First-principles data

According to LDA (VWN), the Pb_Sn defect in cubic Sn2CoMn (space group Fm-3m) (doped with 25% lead) (remark: not the ground state) has a D(E) averaged from about 0.4 eV below to about 0.4 eV above E_F of 1.068 states/eV per atom, a spin polarization near E_F of -48.98 %, a total spin moment per cell of 6.69 μB and a maximum site-projected spin moment of 2.911 μB.
At the DFT-PBEsol level, the orthorhombic NbTaHfC3 (010) surface (space group Imm2) (thickness t = 9.0 Å) shows a γ_surf of 1.8 J m-2.
At the DFT-PBE level, the scheelite zirconium germanate (001) surface (thickness t = 5.3 Å) shows a computed band gap of 3.5 eV.
At the revPBE level, a sheet of ZrSnS4 (space group P2/m) (1 layer) shows an ionization energy of 6.4 eV.
According to DFT-PBEsol, a film, in (0001) orientation, of tellurium (roughly 8 Å in thickness, outermost Te sites occupied by S) (remark: doubtful) has an avg. NN distance r_NN of 2.475 Å and a substituent–host nearest-neighbor distance in the film of 2.475 Å.
According to DFT-PBEsol, the rhombohedral aluminum sulfide (10-11) surface (space group R-3c) (thickness t = 7.5 Å) has a γ_surf of 0.3 J m-2.
According to DFT-PBE, monoclinic InSc2Y3N6 (space group Cm) has an effective mass of electrons of 0.31 m₀.
At the DFT-PBEsol level, the neutral v_Ta defect in B1 tantalum carbide (32-atom supercell) shows an avg. 1NN radial relaxation around the defect (+ outward, − inward) of 0.015 Å and a maximum change in position of a host atom of 0.062 Å.
In experiments on bulk SrSe (NaCl type, Fm-3m), the band gap is 3.81 eV (single crystal, 2 K, indirect, X conduction band to Gamma valence band). At the PBE0@PBE level, the NaCl-type strontium selenide (110) surface (thickness t = 6.6 Å) shows a computed band gap of 2.7 eV.
In the lab, LiBO2 (P21/c) shows a volume of 9.26 Å³/atom (diffraction). According to SevenNet-l3i5 (machine-learned potential), monoclinic lithium metaborate has an average volume per atom of 10 Å³ per atom.
At the DFT (LDA) level, the orthorhombic ordered Si0.5Ge0.25Sn0.25 (100) surface (space group Pmma) (d_slab = 6.0 Å, hydrogen termination) shows an ionization energy of 4.6 eV.
According to DFT-r2SCAN, the Co_Os defect in tetragonal Os2ThSi2 (space group I4/mmm) (1 in every 10 substituted) has a unit-cell edge length a of 4.199 Å, a unit cell dimension c of 9.781 Å, an average distance from the dopant site to its 4 nearest neighbors of 2.356 Å and a relative change in mean atomic volume of -0.982 %.
At the DFT-PBEsol level, the neutral v_Si defect in rhombohedral MoSiC2 (space group R3m) (28 atoms per supercell, pure elements as reference) (remark: doubtful: it includes the strain energy of another functional's geometry) shows an E_f of 4.0 eV.
At the HSE06@PBE level, the rhombohedral GaInO3 (0001) surface (space group R-3) (thickness t = 18.6 Å) shows an ionization energy of 7.4 eV.
According to DFT-PBEsol, monoclinic Al3Ga2InP6 (space group Cm) has an E_f of -0.4 eV per atom.
At the HSEsol level, the trigonal Al3PAs2 (11-20) surface (space group P3m1) (thickness t = 10.0 Å) shows an ionization energy of 6.0 eV.
According to MACE-MPA-0 (machine-learned potential), HfZrTi4N6 (space group Pm) has an average volume per atom of 10 Å³ per atom.
According to EAM (force field), the hexagonal Co2Fe (11-20) surface (space group P-6m2) (thickness t = 6.1 Å) has a γ_surf of 2.1 J m-2.
In experiments on WZnSrBaO6 (Fm-3m), the band gap is 3.5 eV (powder, 295 K, diffuse reflectance). At the GW (G0W0@PBE) level, cubic WZnSrBaO6 (space group F-43m) shows a computed band gap of 4.4 eV.
According to DFT-PBE, the Na_Ca defect (next to 1 Bi, 8 Ca and 4 In) in tetragonal BiInCa4 (space group P4mm) (1 in every 16 substituted) has a unit-cell edge length a of 4.910 Å, a unit cell dimension c of 8.528 Å, an average distance from the dopant site to its 13 nearest neighbors of 3.841 Å and a relative change in mean atomic volume of 0.234 %.
At the DFT (LDA) level, monoclinic ordered Sn0.25Si0.75 (space group C2/m) shows a Hill shear modulus of 52.98 GPa, a Hill Young's modulus E_H of 130.3 GPa, a ν (Hill average) of 0.230, a Vickers hardness (empirical model) of 7.999 GPa, a speed of sound (longitudinal, polycrystalline) of 6.332 km s⁻¹ and a v_t (polycrystal) of 3.750 km s⁻¹.
At the PET-OMat-S (machine-learned potential) level, the orthorhombic VTa2C3 (001) surface (space group Immm) (thickness t = 4.6 Å) shows a γ_surf of 3.1 J m-2.
According to PET-MAD-S 1.6 (machine-learned potential), orthorhombic W2ZrN3 (space group Cmc21) has a Hill shear modulus of 168.1 GPa, a Hill Young's modulus E_H of 424.0 GPa, a highest phonon frequency at q = 0 for the cell used in the calculation of 558.8 1/cm, a ν (Hill average) of 0.261, a speed of sound (longitudinal, polycrystalline) of 6.357 km s⁻¹ and a v_t (polycrystal) of 3.616 km s⁻¹.
At the PET-MAD-S 1.6+D3(BJ) (machine-learned potential) level, trigonal ordered In0.25Ga0.5Al0.25Sb (space group P3m1) shows an E_f of -0.2 eV per atom.
According to HSE06@PBE, the (001) surface of Rb2CaH4 (space group I4/mmm) (21.9 Å film) has a computed E_g^dir of 4.316 eV.
According to DFT-PBEsol, orthorhombic HfY3 (space group Imm2) has a D(E) averaged from about 0.4 eV below to about 0.4 eV above E_F of 1.433 states/eV per atom, a directionally averaged bare plasma frequency of 3.127 eV, a direction-averaged ρλ of 14.40 10⁻¹⁶ Ω m² and an enthalpy of mixing ΔH_mix with respect to pure P63/mmc yttrium and P63/mmc hafnium of 119.3 meV atom⁻¹.
At the LAK level, a neutral Se vacancy (next to 3 Cr) in MoCrS2Se2 (space group P3m1) (24-atom cell) (remark: doubtful) shows a total spin moment per cell of 10 μB.
At the MACE-MPA-0 (machine-learned potential) level, monoclinic ordered ScTa0.5Nb0.5O4 (space group Cm) (remark: doubtful: the cell and its end members may not have kept one structure) shows a mixing energy relative to ScTaO4 and ScNbO4 in the Cmc21 structure of 3.110 meV atom⁻¹.
At the SevenNet-0 (machine-learned potential) level, the neutral v_N defect (next to 4 Ti and 2 Zr) in orthorhombic ordered Zr0.25Ti0.75N (space group Cmmm) (32 atoms per supercell, pure elements as reference) shows an E_f of 2.7 eV.
At the PBE+D3(BJ) level, the trigonal ordered CuIn0.5Al0.5O2 (10-10) surface (space group P-3m1) (thickness t = 5.3 Å) shows a computed band gap of 0.8 eV.
At the DFT-PBE level, the orthorhombic Pd3B (001) surface (space group Pnma) (thickness t = 7.2 Å) shows a D(E) averaged from about 0.2 eV below to about 0.2 eV above E_F of 0.324 states/eV per atom.
According to HSE06@PBE, an ultrathin sheet of hexagonal lead bromide (space group P63mc) (4 layers thick) (remark: doubtful) has an ionization energy of 7.4 eV.